Calculated properties

Crystal, Space group, System, Theory, Remark, Result, observed
tetragonal Na2BaNI, P4/mmm, -, DFT-r2SCAN, -, "near-Fermi-level density of states (DOS, window half-width ≈ 0.2 eV) 0.296 states/eV per atom", -
orthorhombic Hf2W, Cmmm, -, DFT-PBEsol, -, "near-Fermi-level density of states (DOS, window half-width ≈ 0.2 eV) 1.314 states/eV per atom", -
orthorhombic WPt, Cmmm, on the lattice of WAl, DFT (LDA), -, "near-Fermi-level density of states (DOS, window half-width ≈ 0.2 eV) 0.728 states/eV per atom; mean Fermi velocity ⟨v_F⟩ 5.056 10⁵ m/s", -
tetragonal PtAl5, P4/mmm, on the lattice of NiAl5, DFT-PBE, -, "near-Fermi-level density of states (DOS, window half-width ≈ 0.2 eV) 0.381 states/eV per atom; polarization-averaged intraband plasma energy 7.344 eV; intraband plasma energy for polarisation parallel to the basal plane 8.066 eV; Drude ħω_p (c-axis component) 5.628 eV; mean ρ_0 × λ over crystal directions 9.019 10⁻¹⁶ Ω m²; basal-plane ρλ 7.707 10⁻¹⁶ Ω m²", -
NiZnSn2, P-3m1, at 5 GPa, DFT-PBE, -, "near-Fermi-level density of states (DOS, window half-width ≈ 0.2 eV) 0.358 states/eV per atom; mean Fermi velocity ⟨v_F⟩ 9.323 10⁵ m/s", -
VMn, Pm-3m, -, DFT-PBEsol, doubtful, "near-Fermi-level density of states (DOS, window half-width ≈ 0.2 eV) 0.352 states/eV per atom", -
orthorhombic ordered W0.5Mo0.5N, Imm2, -, DFT-PBEsol, -, "near-Fermi-level density of states (DOS, window half-width ≈ 0.2 eV) 0.419 states/eV per atom", -
TiNbAl2, Fm-3m, -, DFT-PBEsol, -, "near-Fermi-level density of states (DOS, window half-width ≈ 0.2 eV) 1.012 states/eV per atom; mean Fermi velocity ⟨v_F⟩ 3.290 10⁵ m/s; polarization-averaged intraband plasma energy 4.604 eV; mean ρ_0 × λ over crystal directions 9.312 10⁻¹⁶ Ω m²", -
cubic ordered Ge0.125Sn0.875, P-43m, +0.8% uniaxial strain along [110], SCAN, -, "near-Fermi-level density of states (DOS, window half-width ≈ 0.2 eV) 0.080 states/eV per atom; strain energy per atom 0.384 meV/atom; uniaxial stress (tension positive) 0.483 GPa", -
W4Ni3, Fmm2, -, DFT-PBE, -, "near-Fermi-level density of states (DOS, window half-width ≈ 0.2 eV) 0.842 states/eV per atom", -
rhombohedral Cr2Se3, R-3, "+2.25% uniaxial strain along [0001], other dimensions held", DFT-PBEsol, -, "near-Fermi-level density of states (DOS, window half-width ≈ 0.2 eV) 0.153 states/eV per atom; largest local spin magnetic moment μ_spin 2.564 Bohr magnetons; strain energy per atom 2.352 meV/atom; uniaxial stress (tension positive) 1.893 GPa", "unstrained Cr2Se3 (R-3): ordered moment = 2.6 μB (for Cr, 6.5 K, quoted from the magnetic structure study of Adachi et al.)"
V2H, C222, -, DFT-PBE, -, "near-Fermi-level density of states (DOS, window half-width ≈ 0.2 eV) 0.692 states/eV per atom; mean Fermi velocity ⟨v_F⟩ 3.300 10⁵ m/s", -
cubic Ga3Pb, Pm-3m, -, DFT-r2SCAN, doubtful, "near-Fermi-level density of states (DOS, window half-width ≈ 0.2 eV) 0.330 states/eV per atom; mean Fermi velocity ⟨v_F⟩ 13.78 10⁵ m/s", -
orthorhombic TiMnGa2, Cmmm, "+2.25% biaxial strain in the (001) plane, other dimensions held", DFT (LDA), -, "near-Fermi-level density of states (DOS, window half-width ≈ 0.2 eV) 0.733 states/eV per atom; spin polarization near the Fermi level 6.36 %; largest local spin magnetic moment μ_spin 2.419 Bohr magnetons", -
orthorhombic PtNiSi2, Pmn21, -, LAK, -, "near-Fermi-level density of states (DOS, window half-width ≈ 0.2 eV) 0.263 states/eV per atom", -
NbNiAl2, I-4m2, -, DFT (LDA), -, "near-Fermi-level density of states (DOS, window half-width ≈ 0.2 eV) 0.834 states/eV per atom", -
AgAs3, Pm-3m, -, PBE+D3, "doubtful: the k-mesh, or the interpolation on it, may be too coarse", "near-Fermi-level density of states (DOS, window half-width ≈ 0.2 eV) 0.591 states/eV per atom; mean Fermi velocity ⟨v_F⟩ 6.791 10⁵ m/s", -
cubic LiMg2Ag, Fm-3m, +0.75% uniaxial strain along [111], DFT-r2SCAN, -, "near-Fermi-level density of states (DOS, window half-width ≈ 0.2 eV) 0.320 states/eV per atom; mean Fermi velocity ⟨v_F⟩ 10.98 10⁵ m/s; strain energy per atom 0.223 meV/atom; uniaxial stress (tension positive) 0.696 GPa", -
monoclinic Al2Cu, C2/m, -1% biaxial strain in the (001) plane, DFT-PBEsol, -, "near-Fermi-level density of states (DOS, window half-width ≈ 0.2 eV) 0.288 states/eV per atom", -
Ti2NbAl5, Pmm2, -3% biaxial strain in the (100) plane, WC, -, "near-Fermi-level density of states (DOS, window half-width ≈ 0.2 eV) 0.475 states/eV per atom", -
monoclinic Sb4Bi3Br3, C2/m, at 4 GPa, DFT-PBE, doubtful, "near-Fermi-level density of states (DOS, window half-width ≈ 0.2 eV) 0.368 states/eV per atom", -
orthorhombic TiVSiGe, Pmm2, -, BLYP, -, "near-Fermi-level density of states (DOS, window half-width ≈ 0.2 eV) 0.747 states/eV per atom", -
orthorhombic InCuO, Cmme, -, PW91, doubtful, "near-Fermi-level density of states (DOS, window half-width ≈ 0.2 eV) 0.098 states/eV per atom", -
γ-MoC, P-6m2, +0.5% uniaxial strain along [0001], DFT-r2SCAN, -, "near-Fermi-level density of states (DOS, window half-width ≈ 0.2 eV) 0.199 states/eV per atom; mean Fermi velocity ⟨v_F⟩ 5.710 10⁵ m/s; strain energy per atom 0.569 meV/atom; uniaxial stress (tension positive) 4.047 GPa", -